[PBE+D3] Sn5Si2Ge (I-42m) (remark: doubtful: it includes the strain energy of another functional's geometry): alloy formation enthalpy from the P-4m2 parent compounds SiGe3 and Sn3Si = 16.24 meV/atom
[HSE06@PBE] Li5PCl2 (P2/m, no. 10): calculated E_gap = 2.39 eV
[WC] MoW2Si6(001) surface (C222, no. 21), 6.6 Å thick (remark: doubtful: it includes the strain energy of another functional's geometry): surface energy σ = 2.27 J/m²
[LDA] TiVO4 (Cmmm), (010) surface, 9.8 Å film: total magnetic moment per atom = 0.17 μ_B/atom
[optB88-vdW] alpha-W(110) surface, 6.8 Å thick: DOS within ~0.2 eV of EF = 0.928 states/eV per atom
[PBE] ordered Ba0.5Sr0.5ZnOS(010) surface (Amm2, no. 38), 7.7 Å thick: E_vac − E_VBM = 4.22 eV
[PBE+D3(BJ)] Mo2SSe3 (P2/m), sheet, 2 layers: calculated smallest direct gap = 1.308 eV
[PBEsol] TaWSi4 (Cmmm), neutral Ta-on-Si antisite (next to 5 Si, 2 Ta and 3 W), 36-atom cell, from the pure elements: formation enthalpy = 2.36 eV
[PBE] ordered W0.5Mo0.5ZrSe4 (Pmm2, no. 25) (remark: doubtful: it includes the strain energy of another functional's geometry): alloy formation enthalpy from the Pmm2 parent compounds WMo3Se8 and WZr3Se8 = 48.47 meV/atom
[PBEsol] Si5C3 (Cm), (010) surface, 6.4 Å film: mean NN distance = 1.794 angstrom, distance between the top and bottom atomic planes of the slab = 6.356 angstrom, shortest nearest-neighbor distance = 1.411 angstrom
[PBEsol] Al4ZnPd (R-3m, no. 166), point defect Vac_Pd^{0}, supercell size: 24 atoms: average outward displacement of the defect's nearest neighbors = -0.075 angstrom, maximum atomic displacement in the host lattice = 0.189 angstrom
[PBEsol] Si2CGe (P-4m2, no. 115), point defect Vac_C^{0}, supercell size: 32 atoms: DOS within ~0.4 eV of EF = 0.281 states/eV per atom
[AM05] ordered YSc1.5In0.5N3 (Cm, no. 8): calculated E_gap = 0.60 eV
[PBEsol] cubic InP(110) surface (F-43m, no. 216), 8.4 Å thick: E_vac − E_CBM = 4.06 eV; vs experiment: electron affinity = 4.4 eV ((110) face, derived from the photoelectric threshold)
[vdW-DF-cx] MoW2S6 (Cm, no. 8), two-dimensional (2D) nanosheet, 1L nanosheet: calculated smallest direct gap = 1.857 eV
[optB88-vdW] Ti2CN(100) surface (Pmmn, no. 59), 7.5 Å thick (remark: doubtful: it includes the strain energy of another functional's geometry): surface energy σ = 3.48 J/m²
[PBEsol+D3(BJ)] AlGa5As6 (Pm, no. 6), point defect Li_i^{0}, 24-atom cell, μi = μi(pure element) (remark: doubtful: it includes the strain energy of another functional's geometry): formation enthalpy = -0.07 eV
[PBEsol] InSc2Y3N6 (Pmm2, no. 25): unit cell dimension a = 3.328 angstrom, unit-cell edge length b = 4.736 angstrom, lattice constant c = 9.913 angstrom
[PBEsol] Ta3Hf2C5 (Immm, no. 71): unit cell dimension a = 3.182 angstrom, unit-cell edge length b = 4.503 angstrom, lattice constant c = 15.91 angstrom
[PBEsol] InGaSb2 (P3m1), (11-20) surface, 6.8 Å film: E_vac − E_VBM = 4.96 eV
[PBEsol] ordered Hf0.5Zr0.5H2(010) surface (C2/m, no. 12), 7.0 Å thick: work function Φ = 2.26 eV
[r²SCAN] SnMgO3 (R32, no. 155): V/N = 11.2 Å^3/atom
[PBE+D3(BJ)] WMoS3Se (Cm), neutral Se vacancy, 36-atom cell, from the pure elements: formation enthalpy = 2.68 eV
[HSE06@PBE] ordered In0.5Ga0.5Se (Cm, no. 8), two-dimensional (2D) nanosheet, 2-layer stack (remark: doubtful): E_vac − E_CBM = 4.00 eV
[PBEsol] Ga2ZnO4 (I4_1/amd, no. 141), point defect Au_Zn, substitution level 1/4: ΔE_sub = 5.24 eV
[PBE+D3(BJ)] Hf3S5Se (R3, no. 146), two-dimensional (2D) nanosheet, 3-layer stack: electron band mass = 0.42 m0
[r²SCAN] L10 CuAu(110) surface, 12.0 Å thick (remark: doubtful: it includes the strain energy of another functional's geometry): surface energy σ = 1.29 J/m²
[PBE] chalcopyrite CuGaS2 (I-42d), (110) surface, 5.7 Å film: E_vac − E_VBM = 5.51 eV
[SevenNet-0 (machine-learned potential)] Ga2InSbAs2(11-20) surface (P3m1, no. 156), 6.3 Å thick: surface energy σ = 0.40 J/m²
[PBEsol] cuprite Cu2O, point defect Zn_Cu, substitution level 1/32: ΔE_sub = 0.21 eV
[PBEsol] Rh3Si2 (P-3m1, no. 164), point defect Vac_Rh^{0} (11-fold site), -1% biaxial strain in the (0001) plane, 30-atom supercell: average outward displacement of the defect's nearest neighbors = -0.059 angstrom, maximum atomic displacement in the host lattice = 0.214 angstrom
[PBEsol] In2NAs (R3m, no. 160), point defect Hg_In (3-fold site), substitution level 1/14: DOS within ~0.4 eV of EF = 0.182 states/eV per atom